Calculated properties

Formula & Space group & Case & lab value & Functional & Remark & Result \\
\hline
GeSi7C8 & R3m & - & - & HSE06 & - & calculated bandgap energy 2.24 eV \\
tetragonal ordered MgSn₀.₅Si₀.₅N₂ & I4̄, #82 & -0.8% uniaxial strain along [001] & - & PBE & - & CBM effective mass 0.25 m_e \\
tetragonal ordered Ba₀.₅Sr₀.₅HfO₃ & P4/mmm, #123 & +1% uniaxial strain along [010] & - & HSE06 & - & calculated bandgap energy 5.15 eV \\
orthorhombic ordered Sc₀.₅In₀.₅N & Pmmn, #59 & - & - & PET-OMat-S (machine-learned potential) & - & arithmetic mean of the Voigt and Reuss shear moduli 101.1 GPa; isotropic Young's modulus in the Voigt–Reuss–Hill (VRH) scheme 254.8 GPa; VRH Poisson's ratio 0.261; aggregate compressional wave velocity V_P 7.011 km/s; polycrystalline transverse sound velocity 3.990 km/s; Debye temperature derived from elastic moduli 572.3 K \\
Ca2OBr2 & Cmmm & - & - & SevenNet-0 (machine-learned potential) & - & formation energy per atom -2.28 eV atom⁻¹ \\
6H-SiC & - & - & C44 = 163 GPa (6-layer polytype, single crystal, 300 K) & GFN1-xTB (tight binding) & - & stiffness matrix element C44 116.3 GPa \\
InGa2P2Bi & P3m1 & - & - & PET-OMAD-S (machine-learned potential) & without LO-TO splitting & maximum zone-center phonon frequency (no LO-TO splitting) 344 1/cm \\
BaPbZr2O6 & Pmm2 & - & - & PW91 & - & formation energy per atom -3.10 eV atom⁻¹ \\
rhombohedral C & R3̄, #148 & - & C (cubic, Fd-3m): shear modulus = 532.23 GPa (298 K); C (diamond, Fd-3m): Poisson's ratio = 0.07 (CVD), Knoop hardness = 7000 kgf/mm² (natural); C (sp3 amorphous carbon): Young's modulus = 1182 GPa (bulk, synthesised at high pressure) & r²SCAN & - & arithmetic mean of the Voigt and Reuss shear moduli 498.2 GPa; isotropic Young's modulus in the Voigt–Reuss–Hill (VRH) scheme 1037 GPa; energy difference ΔE with respect to the P63/mmc phase 850.7 meV/atom; VRH Poisson's ratio 0.041; empirical Vickers hardness estimate 75.23 GPa \\
CaZrAg2Pb2 & P-62m & at 4 GPa & - & PET-MAD-S 1.6 (machine-learned potential) & - & atomic volume 22.5 Å^3/atom \\
orthorhombic ScPb₂BiO₆ & Imm2, #44 & - & - & PBE & - & directional harmonic mean hole mass ⟨1/m_h*⟩⁻¹ 0.952 m_e \\
trigonal Ba₂MgF₆ & P3̄m1, #164 & - & - & PET-MAD-S 1.6 (machine-learned potential) & - & stiffness matrix element C11 66.57 GPa; stiffness matrix element C12 73.12 GPa; stiffness matrix element C13 47.67 GPa; stiffness matrix element C33 93.82 GPa; stiffness matrix element C44 33.07 GPa \\
orthorhombic Hf₃NbO₈ & Amm2, #38 & +0.75% biaxial strain in the (001) plane & - & WC & - & E_strain 2.151 meV/atom; average in-plane stress (σ_xx + σ_yy)/2 (tensile > 0) 4.479 GPa \\
rhombohedral ordered Ta₀.₈Nb₀.₂C & R3̄m, #166 & -3% uniaxial strain along [0001] & - & TPSS & - & average DOS within approximately ±0.2 eV of the Fermi level 0.350 states/eV per atom \\
hexagonal TaGaP & P6̄2m, #189 & +1% uniaxial strain along [0001] & - & PBE & - & atomic volume 16.0 Å^3/atom \\
monoclinic Hf₄Zr₂NbN₇ & C2/m, #12 & +3% uniaxial strain along [001], other dimensions held & - & PBE & - & average DOS within approximately ±0.4 eV of the Fermi level 0.341 states/eV per atom; E_strain 12.78 meV/atom; σ_uniaxial (tensile > 0) 11.71 GPa \\
CdIn2GeO6 & P-6m2 & - & - & PBE & - & atomic volume 13.7 Å^3/atom \\
orthorhombic CoNi₂B₃ & Cmcm, #63 & - & - & MACE-MPA-0 (machine-learned potential) & without LO-TO splitting & maximum zone-center phonon frequency (no LO-TO splitting) 726 1/cm \\
rhombohedral Au₂In₃Sb & R3m, #160 & -1% biaxial strain in the (0001) plane & - & PBE & - & average DOS within approximately ±0.2 eV of the Fermi level 0.362 states/eV per atom; average in-plane stress (σ_xx + σ_yy)/2 (tensile > 0) -0.818 GPa \\
orthorhombic NiCu₃ & Cmme, #67 & - & - & PET-OMat-S (machine-learned potential) & - & atomic volume 11.6 Å^3/atom \\
Cd4SSeTe2 & P3m1 & - & - & mBJ & - & CBM effective mass 0.18 m_e \\
monoclinic HfSnSe₂Te₂ & Pm, #6 & +1.2% biaxial strain in the (100) plane & - & r2SCAN+D3(BJ) & - & average DOS within approximately ±0.2 eV of the Fermi level 0.213 states/eV per atom; E_strain 2.775 meV/atom; average in-plane stress (σ_xx + σ_yy)/2 (tensile > 0) 1.207 GPa \\
SnSi7 & P-4m2 & - & - & SCAN & - & atomic volume 21.5 Å^3/atom \\
Ti6NbN7 & R-3m & - & - & PET-MAD-S 1.6 (machine-learned potential) & without LO-TO splitting & maximum zone-center phonon frequency (no LO-TO splitting) 565 1/cm \\